[LDA] alpha-GeSe (Pnma, no. 62), sheet, 3 monolayers: calculated E_g = 0.83 eV; vs expt.: GeSe (Pnma): band gap = 1.26 eV (nanostructure, 4 layers, diffuse reflectance)
[PBEsol] KLiTaNbO6 (R3): calculated E_g = 2.71 eV
[r2SCAN0] Mg₂Sc₂AlGaO₈ (Pm, no. 6): calculated E_g = 6.79 eV
[LDA] tetragonal ZrOS: calculated E_g = 0.69 eV
[PBEsol] VPt₃ (Pm3̄m, no. 221), (111) surface plane, 6.8 Å thick film: calculated E_g = 0.00 eV
[LDA] α-SnO, sheet, 2 monolayers: calculated E_g = 0.78 eV; vs expt.: SnO (P4/nmm): optical gap = 4.2 eV (nanostructure, 1 layer, electron energy-loss onset)
[HSE06@PBE] Ca6As3Br2Cl (P31m): calculated E_g = 2.42 eV
[HSE06@PBE] vacancy-ordered double perovskite K₂PtBr₆, (111) surface plane, 18.3 Å thick film: calculated E_g = 2.23 eV
[r2SCAN+D4] corundum-type In₂O₃, (0001) surface plane, 9.7 Å thick film: calculated E_g = 1.96 eV; vs expt.: bulk In2O3 (corundum (α), R-3c): optical gap = 3.7 eV
[HSE06] SiAsPO₇ (P2₁, no. 4): calculated E_g = 5.17 eV
[HSE06@PBE] InAlPAs (Pmn2₁, no. 31): calculated E_g = 1.95 eV
[optB88-vdW] Al₂InGaTeSe₃ (Cm, no. 8): calculated E_g = 1.06 eV